Task: estimate the CHGNet 0.3.0 (machine-learned potential) result for B1 LaTe.
Answer: shear modulus (VRH average) 9.02 GPa, polycrystalline Young's modulus (Hill) 25.62 GPa, elastic stiffness constant C$_{11}$ 97.56 GPa, elastic stiffness constant C$_{12}$ 30.94 GPa, elastic stiffness constant C$_{44}$ 2.15 GPa and Poisson's ratio ν$_{H}$ in the Hill approximation 0.420

Task: estimate the PET-OMat-S (machine-learned potential) result for Al2O3 (Fdd2).
Answer: shear modulus (VRH average) 113.1 GPa, polycrystalline Young's modulus (Hill) 283.7 GPa, Poisson's ratio ν$_{H}$ in the Hill approximation 0.255, longitudinal sound speed in the polycrystalline material 9.340 km s⁻¹, v$_{t}$ (polycrystal) 5.360 km s⁻¹ and elastic Debye temperature θ$_{D}$ 865.1 K
In experiments on Al2O3 (R-3c), the shear modulus is 163 GPa (ceramic, pore-free). In experiments on Al2O3 (corundum, R-3c), the transverse speed of sound is 6.37 km/s (isotropic polycrystalline average). In experiments on Al2O3 (phase not stated), the Young's modulus is 380 GPa (whisker), the Poisson's ratio is 0.22 (ceramic, 99% Al2O3) and the Debye temperature is 923 K. In experiments on Al2O3 (α-corundum structure, R-3c), the longitudinal speed of sound is 10.8 km/s (polycrystal, bulk density 3.987 g/cm3).

Task: estimate the EAM (force field) result for Cu3Au-type AuAg$_{3}$.
Answer: shear modulus (VRH average) 34.29 GPa, polycrystalline Young's modulus (Hill) 93.41 GPa, elastic stiffness constant C$_{11}$ 137.2 GPa, elastic stiffness constant C$_{12}$ 100.6 GPa, elastic stiffness constant C$_{44}$ 52.18 GPa and Poisson's ratio ν$_{H}$ in the Hill approximation 0.362

Task: estimate the PET-OMat-S (machine-learned potential) result for ordered Sc$_{0.75}$Ga$_{0.25}$N (R$\bar{3}$m) (on the lattice of Sc3InN4).
Answer: shear modulus (VRH average) 47.87 GPa, polycrystalline Young's modulus (Hill) 129.4 GPa, elastic stiffness constant C$_{11}$ 306.6 GPa, elastic stiffness constant C$_{12}$ 90.86 GPa, elastic stiffness constant C$_{13}$ 42.94 GPa and elastic stiffness constant C$_{33}$ 339.3 GPa

Q: What does r2SCAN give for Al3NP2 (I-4m2)?
A: The shear modulus (VRH average) is 63.66 GPa, the polycrystalline Young's modulus (Hill) is 161.2 GPa, the elastic stiffness constant C$_{11}$ is 218.8 GPa, the elastic stiffness constant C$_{12}$ is 52.70 GPa and the elastic stiffness constant C$_{13}$ is 87.39 GPa.

Task: estimate the PET-OMat-S (machine-learned potential) result for gold aluminum gallium sulfide (Au$_{3}$Al$_{2}$GaS$_{6}$) (Cm).
Answer: shear modulus (VRH average) 9.06 GPa, polycrystalline Young's modulus (Hill) 25.03 GPa, Poisson's ratio ν$_{H}$ in the Hill approximation 0.382, longitudinal sound speed in the polycrystalline material 2.967 km s⁻¹, v$_{t}$ (polycrystal) 1.296 km s⁻¹ and elastic Debye temperature θ$_{D}$ 152.6 K

Q: What does MACE-MPA-0 (machine-learned potential) give for manganese zinc aluminum carbide (Mn$_{6}$ZnAlC$_{2}$) (P4/mmm)?
A: The shear modulus (VRH average) is 88.95 GPa, the polycrystalline Young's modulus (Hill) is 224.7 GPa, the elastic stiffness constant C$_{11}$ is 278.9 GPa, the elastic stiffness constant C$_{12}$ is 97.73 GPa, the elastic stiffness constant C$_{13}$ is 97.25 GPa and the elastic stiffness constant C$_{33}$ is 278.8 GPa.

Q: What does PET-OMat-S (machine-learned potential) give for aluminum vanadium oxide (AlVO$_{3}$) (R3c)?
A: The shear modulus (VRH average) is 90.52 GPa, the polycrystalline Young's modulus (Hill) is 237.4 GPa, the elastic stiffness constant C$_{11}$ is 360.3 GPa, the elastic stiffness constant C$_{12}$ is 176.3 GPa, the elastic stiffness constant C$_{13}$ is 125.5 GPa and the elastic stiffness constant C$_{33}$ is 322.1 GPa.

Q: What does PET-OMat-S (machine-learned potential) give for ordered InP$_{0.5}$Sb$_{0.5}$ (P3m1) (P3m1 order with 38% unlike pairs)?
A: The shear modulus (VRH average) is 19.81 GPa, the polycrystalline Young's modulus (Hill) is 51.61 GPa, the elastic stiffness constant C$_{11}$ is 71.24 GPa, the elastic stiffness constant C$_{12}$ is 33.27 GPa, the elastic stiffness constant C$_{13}$ is 23.35 GPa and the elastic stiffness constant C$_{33}$ is 90.41 GPa.

Task: estimate the MACE-MPA-0 (machine-learned potential) result for O8 Si1 Sn1 Zn4 (I$\bar{4}$).
Answer: shear modulus (VRH average) 33.66 GPa, polycrystalline Young's modulus (Hill) 91.64 GPa, elastic stiffness constant C$_{11}$ 133.6 GPa, elastic stiffness constant C$_{12}$ 98.81 GPa, elastic stiffness constant C$_{13}$ 95.57 GPa and elastic stiffness constant C$_{33}$ 142.9 GPa

Q: What does PET-OMat-S (machine-learned potential) give for Li4MoO4 (I4/m)?
A: The shear modulus (VRH average) is 33.84 GPa, the polycrystalline Young's modulus (Hill) is 88.11 GPa, the elastic stiffness constant C$_{11}$ is 122.1 GPa, the elastic stiffness constant C$_{12}$ is 65.19 GPa, the elastic stiffness constant C$_{13}$ is 53.67 GPa and the elastic stiffness constant C$_{33}$ is 90.15 GPa.

Q: What does GFN1-xTB (tight binding) give for Ru (Fm-3m)?
A: The shear modulus (VRH average) is 150.8 GPa, the polycrystalline Young's modulus (Hill) is 366.5 GPa, the elastic stiffness constant C$_{11}$ is 346.8 GPa, the elastic stiffness constant C$_{12}$ is 148.6 GPa, the elastic stiffness constant C$_{44}$ is 199.7 GPa and the Poisson's ratio ν$_{H}$ in the Hill approximation is 0.215.
In experiments on Ru (P63/mmc), the shear modulus is 172.6 GPa and the Young's modulus is 414 GPa (static). In experiments on Ru (hcp, P63/mmc), the Poisson's ratio is 0.25 (298 K, annealed).

Task: estimate the CHGNet 0.3.0 (machine-learned potential) result for titanium nitride (TiN) (at 10 GPa).
Answer: shear modulus (VRH average) 78.86 GPa, polycrystalline Young's modulus (Hill) 218.6 GPa, elastic stiffness constant C$_{11}$ 495.6 GPa, elastic stiffness constant C$_{12}$ 232.1 GPa, elastic stiffness constant C$_{44}$ 55.20 GPa and Poisson's ratio ν$_{H}$ in the Hill approximation 0.386
In the lab, TiN (Fm-3m) at ambient pressure shows a shear modulus of 176.2 GPa, a Young's modulus of 440 GPa and a Poisson's ratio of 0.25. In the lab, TiN (cubic, Fm-3m) at ambient pressure shows a C11 of 625 GPa, a C12 of 165 GPa and a C44 of 163 GPa.

Task: estimate the PBEsol result for As1 Ga1 In1 P1 (Pmn2$_{1}$).
Answer: shear modulus (VRH average) 37.25 GPa and polycrystalline Young's modulus (Hill) 94.50 GPa

Q: What does PBEsol give for GaSb (F-43m) (on the lattice of InSb)?
A: The shear modulus (VRH average) is 22.31 GPa, the polycrystalline Young's modulus (Hill) is 46.81 GPa, the elastic stiffness constant C$_{11}$ is 41.94 GPa, the elastic stiffness constant C$_{12}$ is 4.98 GPa, the elastic stiffness constant C$_{44}$ is 25.30 GPa and the Poisson's ratio ν$_{H}$ in the Hill approximation is 0.049.
Measurements on unstrained GaSb (phase not stated) find a shear modulus of 34.2 GPa (isotropic average). Measurements on unstrained GaSb (sphalerite, F-43m) find a Young's modulus of 76 GPa. Measurements on unstrained GaSb (zincblende, F-43m) find a Poisson's ratio of 0.31.

Task: estimate the MACE-MPA-0 (machine-learned potential) result for rock-salt InP.
Answer: shear modulus (VRH average) 36.61 GPa, polycrystalline Young's modulus (Hill) 95.50 GPa, elastic stiffness constant C$_{11}$ 146.0 GPa, elastic stiffness constant C$_{12}$ 48.99 GPa, elastic stiffness constant C$_{44}$ 30.30 GPa and Poisson's ratio ν$_{H}$ in the Hill approximation 0.304
Measurements on InP (F-43m) find a shear modulus of 34 GPa and a Young's modulus of 86 GPa. Measurements on InP (zincblende, F-43m) find a Poisson's ratio of 0.37 (single crystal, 300 K, stress and strain within (111) plane, derived from measured elastic constants, ultrasound velocity).

Task: estimate the PBEsol result for layered LiCoO2 (R-3m).
Answer: shear modulus (VRH average) 92.12 GPa, polycrystalline Young's modulus (Hill) 232.0 GPa, elastic stiffness constant C$_{11}$ 370.1 GPa, elastic stiffness constant C$_{12}$ 113.9 GPa, elastic stiffness constant C$_{13}$ 76.26 GPa and elastic stiffness constant C$_{33}$ 225.7 GPa
Measurements on it find a shear modulus of 80 GPa (pulse-echo ultrasound) and a Young's modulus of 191 GPa (nanoindentation).

Task: estimate the PET-OMat-S (machine-learned potential) result for Na2NiAs2 (Cmcm).
Answer: shear modulus (VRH average) 16.00 GPa, polycrystalline Young's modulus (Hill) 40.98 GPa, Poisson's ratio ν$_{H}$ in the Hill approximation 0.280, longitudinal sound speed in the polycrystalline material 3.630 km s⁻¹, v$_{t}$ (polycrystal) 2.006 km s⁻¹ and elastic Debye temperature θ$_{D}$ 240.2 K

Task: estimate the PET-OMAD-S (machine-learned potential) result for scandium gallium nitride (Sc$_{5}$Ga$_{2}$N$_{7}$) (C2/m).
Answer: shear modulus (VRH average) 130.8 GPa and polycrystalline Young's modulus (Hill) 323.4 GPa

Q: What does PET-OMat-S (machine-learned potential) give for tungsten niobium carbide (W$_{2}$Nb$_{2}$C$_{3}$) (I4/mmm)?
A: The shear modulus (VRH average) is 158.8 GPa, the polycrystalline Young's modulus (Hill) is 401.9 GPa, the elastic stiffness constant C$_{11}$ is 596.3 GPa, the elastic stiffness constant C$_{12}$ is 150.4 GPa, the elastic stiffness constant C$_{13}$ is 128.1 GPa and the elastic stiffness constant C$_{33}$ is 566.0 GPa.

Task: estimate the SevenNet-0 (machine-learned potential) result for ordered Hg$_{0.125}$Mg$_{0.875}$Te (Pm).
Answer: shear modulus (VRH average) 11.84 GPa, polycrystalline Young's modulus (Hill) 31.99 GPa, Poisson's ratio ν$_{H}$ in the Hill approximation 0.351, longitudinal sound speed in the polycrystalline material 3.523 km s⁻¹, v$_{t}$ (polycrystal) 1.689 km s⁻¹ and elastic Debye temperature θ$_{D}$ 173.2 K

Q: What does MACE-MPA-0 (machine-learned potential) give for barium magnesium platinum oxide (BaMgPt$_{6}$O$_{8}$) (Pm$\bar{3}$)?
A: The shear modulus (VRH average) is 62.01 GPa, the polycrystalline Young's modulus (Hill) is 166.8 GPa, the elastic stiffness constant C$_{11}$ is 263.6 GPa, the elastic stiffness constant C$_{12}$ is 137.1 GPa and the elastic stiffness constant C$_{44}$ is 61.19 GPa.

Q: What does SevenNet-l3i5 (machine-learned potential) give for HfTa3C2N2 (P3m1)?
A: The shear modulus (VRH average) is 94.06 GPa, the polycrystalline Young's modulus (Hill) is 252.9 GPa, the elastic stiffness constant C$_{11}$ is 394.4 GPa, the elastic stiffness constant C$_{12}$ is 171.1 GPa, the elastic stiffness constant C$_{13}$ is 208.0 GPa and the elastic stiffness constant C$_{33}$ is 498.7 GPa.

Task: estimate the PET-OMAD-S (machine-learned potential) result for C1 Hf3 N2 (C2/m).
Answer: shear modulus (VRH average) 167.2 GPa, polycrystalline Young's modulus (Hill) 410.9 GPa, Poisson's ratio ν$_{H}$ in the Hill approximation 0.229, longitudinal sound speed in the polycrystalline material 5.897 km s⁻¹, v$_{t}$ (polycrystal) 3.498 km s⁻¹ and elastic Debye temperature θ$_{D}$ 508.7 K

Task: estimate the MACE-MPA-0 (machine-learned potential) result for Al1 As1 Ga3 Sb3 (Cm).
Answer: shear modulus (VRH average) 26.41 GPa, polycrystalline Young's modulus (Hill) 67.53 GPa, Poisson's ratio ν$_{H}$ in the Hill approximation 0.279, H$_{V}$ (empirical estimate) 3.987 GPa, longitudinal sound speed in the polycrystalline material 4.159 km s⁻¹ and v$_{t}$ (polycrystal) 2.304 km s⁻¹

Q: What does PET-MAD-S 1.6 (machine-learned potential) give for cadmium antimonide (CdSb$_{2}$) (P2$_{1}$/m)?
A: The shear modulus (VRH average) is 18.58 GPa, the polycrystalline Young's modulus (Hill) is 47.89 GPa, the Poisson's ratio ν$_{H}$ in the Hill approximation is 0.289, the longitudinal sound speed in the polycrystalline material is 3.003 km s⁻¹, the v$_{t}$ (polycrystal) is 1.637 km s⁻¹ and the elastic Debye temperature θ$_{D}$ is 178.1 K.

Q: What does LDA give for InTe (P63/mmc) (on the lattice of InSe) (remark: doubtful)?
A: The shear modulus (VRH average) is 21.80 GPa, the polycrystalline Young's modulus (Hill) is 59.16 GPa, the elastic stiffness constant C$_{11}$ is 94.06 GPa, the elastic stiffness constant C$_{12}$ is 50.87 GPa, the elastic stiffness constant C$_{13}$ is 50.07 GPa and the elastic stiffness constant C$_{33}$ is 138.1 GPa.

Task: estimate the PBEsol result for spinel Sn$_{2}$SiN$_{4}$.
Answer: shear modulus (VRH average) 145.7 GPa, polycrystalline Young's modulus (Hill) 357.3 GPa, elastic stiffness constant C$_{11}$ 373.9 GPa, elastic stiffness constant C$_{12}$ 139.3 GPa and elastic stiffness constant C$_{44}$ 168.5 GPa

Q: What does SevenNet-0+D3(BJ) (machine-learned potential) give for calcium zinc chloride (CaZnCl$_{4}$) (P2/m)?
A: The shear modulus (VRH average) is 10.30 GPa, the polycrystalline Young's modulus (Hill) is 26.48 GPa and the Poisson's ratio ν$_{H}$ in the Hill approximation is 0.285.

Task: estimate the LDA result for wurtzite Si$_{0.5}$Ge$_{0.5}$.
Answer: shear modulus (VRH average) 61.76 GPa, polycrystalline Young's modulus (Hill) 149.5 GPa, relative total energy (P3m1 phase taken as zero) 18.79 meV/atom, Poisson's ratio ν$_{H}$ in the Hill approximation 0.210 and H$_{V}$ (empirical estimate) 9.325 GPa

Q: What does PBE give for cesium titanium fluoride (Cs$_{2}$TiF$_{6}$) (P$\bar{3}$m1) (on the lattice of Tl2TiF6)?
A: The shear modulus (VRH average) is 15.27 GPa, the polycrystalline Young's modulus (Hill) is 40.47 GPa, the elastic stiffness constant C$_{11}$ is 65.95 GPa, the elastic stiffness constant C$_{12}$ is 33.25 GPa and the elastic stiffness constant C$_{13}$ is 28.50 GPa.

Task: estimate the PET-OMat-S (machine-learned potential) result for Co3PdMn3 (R3).
Answer: shear modulus (VRH average) 90.10 GPa, polycrystalline Young's modulus (Hill) 161.6 GPa, elastic stiffness constant C$_{11}$ 194.3 GPa, elastic stiffness constant C$_{12}$ -20.15 GPa, elastic stiffness constant C$_{13}$ -45.62 GPa and elastic stiffness constant C$_{33}$ 236.4 GPa